r2SCAN gives KCuF4 (space group I4/mcm, No. 140) an optical dielectric constant calculated with r2SCAN of 2.29.
r²SCAN+rVV10 predicts that ordered K0.5Na0.5InTe2 (space group I-4, No. 82) has a magnetization M of 0.00 μ_B/atom.
r²SCAN+U gives Mo2O3(PO4)2 (space group C2/m) a magnetization M of 0.00 μ_B/atom.
r2SCAN predicts that ScReC2 (space group R3m) has a ρ of 9.74 g cm⁻³, a signed distance to the hull of all other phases (positive above) of 60 meV atom⁻¹, a cohesion energy of 7.09 eV/atom and a density of states at the Fermi energy of 0.05 per eV per atom.
PBE gives BaFeAs2 (space group P2_1/m, No. 11) a maximum atomic magnetic moment μ_max of 2.14 μ_B, a magnetic polarization J of 0.00 T, an absolute DOS spin polarization at E_F of 0.0 % and an energy advantage of parallel spin alignment over the best alternative arrangement of -103 meV per magnetic atom.
r2SCAN gives KB2PO6 (space group P21) a volume of 12.5 A^3/atom.
PBE predicts that Ba2LuRuO6 (space group Fm-3m) has a volume of 14.5 A^3/atom. Experimentally, it has a volume of 14.15 Å³/atom (diffraction).
r2SCAN predicts that NbCoGeH (space group P4/nmm) has an incompressibility of 196 GPa.
r2SCAN gives A-site-ordered spinel CuInCr4S8 a ΔH_f of -0.98 eV/atom.
r²SCAN+U gives TiVO4 (space group P2_12_12_1, No. 19) a volume of 9.1 A^3/atom.
r2SCAN gives ThIrSn (space group P-62m, No. 189) a modulus of rigidity (G) of 60 GPa and a Young's modulus E of 159 GPa.
r2SCAN predicts that Sr2PdH2O2 (space group I4/mmm, No. 139) has a ρ of 5.86 g cm⁻³, a signed distance to the hull of all other phases (positive above) of 93 meV atom⁻¹, a cohesion energy of 4.24 eV/atom and a density of states at the Fermi energy of 0.17 per eV per atom.
HSE06 predicts that PbZnB2O5 (space group C2, No. 5) has a calculated direct band gap of 5.22 eV.
r²SCAN+U+rVV10 gives SmTbMn2O6 (space group Pmc2_1, No. 26) a ρ of 7.44 g cm⁻³ and a signed distance to the hull of all other phases (positive above) of 1 meV atom⁻¹.
r2SCAN predicts that NaLaSe2 (space group I4_1/amd, No. 141) has a modulus of rigidity (G) of 24 GPa and a Young's modulus E of 60 GPa.
r²SCAN+U predicts that chromium ferrite (Fe2CrO4) (space group Imma, No. 74) has an energy advantage of parallel spin alignment over the best alternative arrangement of -144 meV per magnetic atom.
r2SCAN gives SrBeSi2N4 (space group R3, No. 146) a calculated direct band gap of 3.03 eV.
r²SCAN+U predicts that MnThV2O8 (space group I-4m2) has a ρ of 5.26 g cm⁻³ and a signed distance to the hull of all other phases (positive above) of 1 meV atom⁻¹.
PBE predicts that TbTaON2 (space group Pnma, No. 62) (remark: 4f moments left out) has a magnetization M of 0.00 μ_B/atom.
r2SCAN gives Sr2YSi6 (space group I4_1/amd, No. 141) a magnetization M of 0.00 μ_B/atom.
LDA gives potassium hexafluorobismuthate (KBiF6) (space group P-31c, No. 163) a ρ of 4.45 g cm⁻³.
PBE predicts that Ta2B2Sb (space group P4/mbm, No. 127) has a magnetization M of 0.00 μ_B/atom.
r²SCAN+U gives CoCrO(PO4) (space group Imma) a maximum atomic magnetic moment μ_max of 2.62 μ_B, a magnetic polarization J of 0.00 T and an energy advantage of parallel spin alignment over the best alternative arrangement of -48 meV per magnetic atom.
r2SCAN predicts that CdOsF6 (space group R-3) has a maximum atomic magnetic moment μ_max of 1.01 μ_B and a magnetic polarization J of 0.00 T.
r2SCAN predicts that Ce3Al4Si6 (space group P-3m1, No. 164) has a ρ of 4.24 g cm⁻³, a signed distance to the hull of all other phases (positive above) of -2 meV atom⁻¹, a cohesion energy of 4.67 eV/atom and a density of states at the Fermi energy of 0.43 per eV per atom.
r2SCAN predicts that CsCu3Se2 (space group C2/m) has a gravimetric O2 uptake in the first step of 6.0 %.
PBE predicts that Cr3Re2 (space group I4/mmm, No. 139) has a ρ of 13.55 g cm⁻³, a signed distance to the hull of all other phases (positive above) of 51 meV atom⁻¹, a cohesion energy of 5.56 eV/atom and a density of states at the Fermi energy of 0.99 per eV per atom.
r2SCAN gives Gd2NH3 (space group P-3m1, No. 164) a volume of 10.9 A^3/atom.
PBE gives ordered Sr0.75Ca0.25F2 (space group Pm-3m, No. 221) a volume of 16.0 A^3/atom.
r2SCAN gives Cs2AgAs (space group Cmcm, No. 63) a ρ of 5.04 g cm⁻³, a signed distance to the hull of all other phases (positive above) of -44 meV atom⁻¹ and a cohesion energy of 2.26 eV/atom.
r2SCAN predicts that V5O4(PO4)2 (space group P-1, No. 2) has a maximum atomic magnetic moment μ_max of 1.73 μ_B, a magnetic polarization J of 0.00 T and an energy advantage of parallel spin alignment over the best alternative arrangement of -85 meV per magnetic atom.
r2SCAN predicts that Sm2Zn17 (space group R-3m, No. 166) has a ΔH_f of -0.30 eV/atom.